First-principles data

Mo₃VLiO₁₂ [P1] / at 0 K, r2SCAN+rVV10 / maximum r_ij^S: 85.94 pm/V / max. n³r^S: 1266.9 pm/V / maximum clamped electro-optic figure of merit n³r/ε (ε along the field): 24.28 pm/V
HgBaPF [P4/nmm] / r2SCAN / magnetic moment per atom: 0.0 μ_B/atom
Sc₃LuCs₄O₈ [P6₃/mmc] / r2SCAN / magnetic moment per atom: 0.0 μ_B/atom
monoclinic WO₃ [P2₁/c] / r2SCAN / high-frequency dielectric constant: 5.33 / frequency of the softest optical mode at the Brillouin-zone center: 35 1/cm / highest zone-centre phonon wavenumber with the longitudinal-optical (LO) correction: 1075 1/cm; vs experiment: electronic permittivity = 5 (300 K)
AlLiF₄ [P2₁/c], temperature: 300 / r2SCAN / largest principal value of the r2SCAN BTE lattice thermal conductivity tensor at 300 K: 9.61 W/m-K / minimum over directions of the r2SCAN lattice thermal conductivity (LTC) at 300 K: 3.33 W/m-K / κ_ph anisotropy (most conductive over least conductive direction) at T = 300 K in r2SCAN: 2.9 / isotopically pure average lattice thermal conductivity at 300 K (r2SCAN, BTE): 6.38 W/m-K / mean fractional phonon linewidth ⟨Γ/ω⟩ at T = 300 K from r²SCAN: 2.8 % / ratio of coherence conductivity κ_c to total lattice thermal conductivity κ_L at 300 K (BTE with the r2SCAN functional): 9 %
Nb2O5 [Fmm2] / r2SCAN / V/N: 14 Å³/atom; vs experiment: Nb2O5 (C2/c): volume = 11.91 Å³/atom (diffraction)
Er7Ni2Te2 [Imm2] / r2SCAN / ΔH_f: -0.8 eV per atom
YNbC2 [P-6m2] / r2SCAN / V/N: 14 Å³/atom
Al₂TeO₆ [P3̄1m] / HSE06 / V/N: 9 Å³/atom
SnPd₂Dy [P6₃/mmc] / PBEsol / full-QHA α_V/3 at 300 K (PBEsol): 12.6 ×10⁻⁶ K⁻¹ / absolute ratio of negative- to positive-Grüneisen mode contributions to thermal expansion at 300 K (PBEsol): 0.0 %
ilmenite-type ZnGeO₃ [R3̄] / rev-vdW-DF2 / V/N: 10 Å³/atom
L10 PtZn [P4/mmm] / PBEsol / ρ(300 K): 3 μΩ·cm
LaSbN2 [C2/c] / r2SCAN+rVV10 / V/N: 17 Å³/atom
Ta2AlC MAX phase [P63/mmc] / r2SCAN+rVV10 / density ρ: 11.74 g/cc / decomposition energy (negative if stable): 8 meV atom⁻¹ / E_coh per atom: 7.63 eV per atom / density of states at the Fermi level: 0.31 per eV per atom; vs experiment: density = 11.46 g/cm³
NaCaTi2SiO6(PO4) [C2] / r2SCAN / ΔH_f: -3.1 eV per atom
HgLiBS₃ [Cc] / r2SCAN, of the electrons alone / birefringence: 0.529 / index of refraction: 2.303